Simulation summary

When bulk ScVO4 (I41/amd) is measured, the optical gap is 3.49 eV (77 K, lowest band of the luminescence excitation spectrum).
Task: estimate the hybrid DFT (HSE06) result for the (110) zircon ScVO4 surface (9.6-Å-thick slab).
Answer: calculated Eg 4.12 eV

Task: estimate the r2SCAN+D3(BJ)+SOC result for RhAsSe (space group No. 198).
Answer: heat of formation -0.69 eV/atom